- C16H20S2 [P-1]: vdW-DF3-opt2 theoretical band gap 2.41 eV
- CuAl2PS2 [I-4m2]: PET-MAD-S 1.6+D3(BJ) (machine-learned potential) elastic stiffness c44 48.97 GPa, Poisson's ratio from the Hill-averaged bulk and shear moduli 0.307, aggregate compressional wave velocity VP 6.547 km/s, polycrystalline shear wave velocity 3.457 km/s, Debye temperature ΘD from the average sound velocity 432.9 K
- WCrPd4 [P4/mmm]: PET-OMat-S (machine-learned potential) (remark: not the ground state) K0 157 GPa
- WCo4Cu [F-43m]: TM (remark: doubtful: it includes the strain energy of another functional's geometry) heat of formation 0.15 eV per atom
- Nb4Ru5Al [P4/mmm]: DFT-PBEsol mean density of states in a window of roughly ±0.2 eV centred on EF 0.921 states/eV per atom
- Sc9Al3SO2 [P-3m1]: DFT-PBEsol (remark: without LO-TO splitting) highest Γ-point phonon frequency 518 1/cm
- Cu3AsS4 [Fmm2]: DFT-r2SCAN cell volume per atom 18.1 Å3/atom [experiment: Cu3AsS4 (Pmn21): volume 18.46 Å³/atom (diffraction)]
- BaPtGe [P213], -3% biaxial strain in the (001) plane, other dimensions held: DFT-r2SCAN mean nearest-neighbour distance 2.659 Å, min. Ge–1NN distance 2.399 Å, distance from Ge to its farthest first-shell neighbor 2.401 Å
- InCoS2 [R-3m]: DFT-PBEsol ρ 5.428 g cm⁻³, mean nearest-neighbour distance 2.336 Å, length of lattice vector a 3.320 Å, length of lattice vector c 22.87 Å, ⟨d⟩ from the In site to its 2 NNs 2.706 Å
- Pt2Ni3B2 [C2/m]: DFT-r2SCAN heat of formation -0.24 eV per atom
- SnReSe4 [C2/m]: DFT (LDA) mean density of states in a window of roughly ±0.2 eV centred on EF 0.830 states/eV per atom, near-EF spin polarization 21.50 %, maximum site-projected spin moment 0.574 μB
- Ir2PtNi [Pmm2]: MS-PBEl (remark: doubtful: it includes the strain energy of another functional's geometry) heat of formation 0.00 eV per atom
- RhNiZnGa [F-43m], ε_biax = +3.6% in the (110) plane, all other strains zero: DFT-HSE06 theoretical band gap 0.00 eV
- Zr3PO [R-3]: SevenNet-0 (machine-learned potential) elastic stiffness c44 48.15 GPa, Poisson's ratio from the Hill-averaged bulk and shear moduli 0.388, aggregate compressional wave velocity VP 6.294 km/s, polycrystalline shear wave velocity 2.695 km/s, Debye temperature ΘD from the average sound velocity 354.1 K
- Lu2NiO4 [Fmmm]: HISS (remark: doubtful) direction-averaged hole mass mh (harmonic mean) 0.893 mₑ
- TlSeS [P21/c]: PET-MAD-S 1.6 (machine-learned potential) K0 26 GPa